Experiment gives BaTiO3 (P4mm) a band gap of 3.1 eV (single crystal). r2SCAN meta-GGA predicts that tetragonal BaTiO3 (space group P4mm) has a theoretical band-gap energy of 2.30 eV.

Experiment gives NaBiO3 (R-3) a band gap of 2.53 eV. HSE06 hybrid DFT predicts that ilmenite-type NaBiO₃ has a theoretical band-gap energy of 2.62 eV.

PW91 predicts that the (11-20) surface of Mg2SSe (space group P3m1) (6.2 Å film) has a theoretical band-gap energy of 2.95 eV.

r2SCAN meta-GGA gives the (10-10) surface of ScNbInC (space group P63mc) (14.1 Å film) a theoretical band-gap energy of 0.00 eV.

DFT (PBEsol) gives a (112̄0)-oriented Hf₂PtNiGe₂ surface (space group R3m) (slab thickness = 4.2 Å) a theoretical band-gap energy of 0.25 eV.

In experiments on PbO (P4/nmm), the band gap is 1.9 eV (tetragonal alpha-PbO, optical measurement). HSE06@PBE gives alpha-PbO a theoretical band-gap energy of 2.01 eV.

r2SCAN+SOC predicts that ordered In₀.₄Ga₀.₂Al₀.₄P (space group R3m) has a theoretical band-gap energy of 1.36 eV.

rev-vdW-DF2 gives a nanosheet of ordered Sn₀.₅Ge₀.₅Se₀.₅Te₀.₅ (space group Pm) (1 layer thick) a theoretical band-gap energy of 0.47 eV.